Compound; Space group; Theory; Remark; Result; lab value
hafnium silicide (Hf₃Si₂); P4/mbm, no. 127; PBE+D3; -; "lattice parameter a 6.976 angstrom; cell length c 3.613 angstrom"; a = 7 Å (U3Si2 type)
antifluorite Li2Se; Fm-3m; HSE06 hybrid DFT; -; computed bandgap 3.81 eV; -
WOCl4; I4; revPBE+D3; "D3 may have made this false; the highest of several in any direction"; long-wavelength LO phonon frequency ωLO 892 cm^-1; -
θ-CuAl2; I4/mcm; r2SCAN meta-GGA; -; "isotropic modulus of rigidity 44.3 GPa; polycrystalline elastic modulus E 118 GPa; ν (polycrystalline) 0.329; elastic constant C11 199 GPa; elastic constant C12 75.7 GPa; elastic constant C13 65.8 GPa"; shear modulus 41.4 GPa (4.2 K, ultrasonic pulse-echo), Young's modulus 110 GPa, Poisson's ratio 0.34
inverse spinel magnesium indium sulfide; Imma, no. 74; rev-vdW-DF2; -; E_form -0.89 eV/atom; -
linnaeite (tricobalt tetrasulfide); -; rVV10; -; lattice parameter a 9.425 angstrom; a = 9.401 Å (linnaeite, spinel type, 298 K, X-ray diffraction)
B1 rubidium chloride; -; vdW-DF-cx; -; "elastic constant C33 38.7 GPa; elastic constant C44 4.4 GPa; elastic constant C66 4.4 GPa"; C44 4.68 GPa (cubic, single crystal, 300 K)
NaSc(SeO₃)₂; Pnma, no. 62; DFT (PBE); -; E_form -1.72 eV/atom; -